{"compound": "CuIrGe2", "space_group": "Pnnm, no. 58", "method": "PET-MAD-S 1.6 (machine-learned potential)", "bulk elastic modulus [GPa]": 149}
{"compound": "TiAg", "space_group": "P4/nmm", "system": "(100) surface, 8.5 Å film", "method": "EAM (force field)", "surface energy per unit area [J/m²]": 1.30}
{"compound": "TaCu", "space_group": "R-3m", "system": "(10-10) surface, 5.6 Å film", "method": "DFT-PBEsol", "surface energy per unit area [J/m²]": 2.12}
{"compound": "Y2Si2O7", "system": "(110) film, about 11 Å thick, with Se for the outermost O", "method": "DFT-PBE", "average nearest-neighbour interatomic distance [Å]": 1.787, "thickness t measured between outermost atomic centres [Å]": 11.28, "separation between a replacement atom and the closest atom in the rest of the thin film [Å]": 2.293}
{"compound": "ZnCl2", "space_group": "R-3m, no. 166", "system": "nanosheet, 1-layer", "method": "DFT (LDA)", "electron affinity (EA) [eV]": 3.68}
{"compound": "CeTe3", "space_group": "Cmcm, no. 63", "system": "nanosheet, 1-layer", "method": "PBE+D3(BJ)", "remark": "doubtful", "average DOS within approximately ±0.2 eV of the Fermi level [states/eV per atom]": 1.603, "spin polarization around the Fermi energy [%]": 82.24}
{"compound": "NaC", "space_group": "I41/acd", "method": "PET-OMat-S (machine-learned potential)", "volume [Å³ per atom]": 18.2, "measured": "volume = 18.12 Å³/atom (diffraction)"}
{"compound": "AlInAs2", "space_group": "R3m, no. 160", "system": "neutral aluminum monovacancy (V_Al) (site 1 of 2), supercell of 32 atoms", "method": "LAK", "computed width of the largest electronic gap close to E_F [eV]": 1.152, "computed occupied-unoccupied gap [eV]": 0.000}